Calculated properties

| Crystal | Space group | System | Functional | Result | experiment |
|---|---|---|---|---|---|
| Co2P2O7 | C2/m, No. 12 | - | r2SCAN+U | atomic volume 10.8 Å3/atom | volume = 11.36 Å³/atom (298 K, diffraction) |
| full-Heusler MnRu2Si | - | - | DFT-PBE | site magnetic moment (max.) 2.94 μ_B; spontaneous magnetization 0.00 T; magnitude of the spin polarisation of the Fermi-level density of states 0.0 %; magnetic energy difference ΔE = E_other − E_FM (lowest-energy other order) -37 meV per magnetic atom | - |
| Au2La | Fd-3m, No. 227 | - | DFT-PBE | formation enthalpy -0.56 eV per atom | - |
| MnRb2O3 | C2/c, No. 15 | double counting: following, kelvin: 600 | PBEsol+DMFT at 600 K, paramagnetic | charge gap of the paramagnetic DMFT solution 2.1 eV; largest screened local moment along one axis from paramagnetic DMFT 3.0 μ_B; largest equal-time local moment ⟨m_z²⟩^(1/2) from dynamical mean-field theory (DMFT) 3.17 μ_B | - |
| IrTeI | P21/c | - | r2SCAN+rVV10 | magnetic moment per atom 0.00 μB per atom | - |
| Ni3Mo3BP2 | P-62m, No. 189 | - | DFT (r2SCAN) | mass per unit volume 8.57 g/cc; E_coh 5.29 eV per atom; density of states at the Fermi energy 0.73 per eV per atom | - |
| TaHfN2 | P6_3/mmc, No. 194 | - | DFT (r2SCAN) | formation enthalpy -1.35 eV per atom | - |
| Prussian blue analogue CsMnCrC6N6 | - | - | DFT (r2SCAN) | formation enthalpy -0.05 eV per atom | - |
| AgTlLi2F6 | R-3, No. 148 | - | DFT (r2SCAN) | magnetic moment per atom 0.00 μB per atom | - |
| LaNaO2 | C2/m, No. 12 | - | hybrid DFT (HSE06) | computed direct gap E_g^dir 5.05 eV | - |
| Yb3SrO4 | Pm-3m, No. 221 | - | DFT (r2SCAN) | magnetic moment per atom 0.00 μB per atom | - |
| PtLa3Si6 | Cmcm, No. 63 | - | DFT (r2SCAN) | magnetic moment per atom 0.00 μB per atom | - |
| TaPrO4 | P2/c, No. 13 | - | DFT (r2SCAN) | mass per unit volume 7.93 g/cc; formation energy with respect to competing phases -66 meV per atom | - |
| monoclinic Bi2O3 | - | NM calculation | DFT (r2SCAN) | computed direct gap E_g^dir 2.97 eV | Bi2O3 (β, tetragonal, P-421c): band gap = 2.58 eV |
| InZn2AgTe4 | I-42m, No. 121 | - | HSEsol | computed energy gap 1.49 eV | - |
| Ni2NaSe2 | I4/mmm, No. 139 | - | DFT (r2SCAN) | formation enthalpy -0.54 eV per atom | - |
| NbO2F | Amm2, No. 38 | - | r2SCAN+rVV10 | magnetic moment per atom 0.00 μB per atom | - |
| VFeMnTe3 | R3m, No. 160 | transition: Néel | r2SCAN linear response, mean field | mean-field Néel temperature T_N from linear-response theory 305 K | - |
| CsNaCd2Te3 | P2221 | - | r2SCAN+rVV10 | mass per unit volume 5.14 g/cc; formation energy with respect to competing phases 59 meV per atom; E_coh 2.54 eV per atom | - |
| CrGeTe3 | R-3 | - | r2SCAN+rVV10 | mass per unit volume 5.95 g/cc; formation energy with respect to competing phases -54 meV per atom; E_coh 3.37 eV per atom | density = 6.091 g/cm³ (trigonal, 293 K, calculated from X-ray cell) |
| Al2BaSi2 | P-3m1, No. 164 | - | DFT (r2SCAN) | mass per unit volume 3.39 g/cc; formation energy with respect to competing phases 29 meV per atom; E_coh 4.05 eV per atom; density of states at the Fermi energy 0.11 per eV per atom | - |
| Li6CS | P4/mmm, No. 123 | - | hybrid DFT (HSE06) | computed energy gap 1.51 eV | - |
| ZnCaBaP2 | Cmc2_1, No. 36 | - | LAK | mass per unit volume 3.98 g/cc; formation energy with respect to competing phases -32 meV per atom | - |
| AgCs5Te2Se | Cccm, No. 66 | - | hybrid DFT (HSE06) | computed energy gap 2.29 eV | - |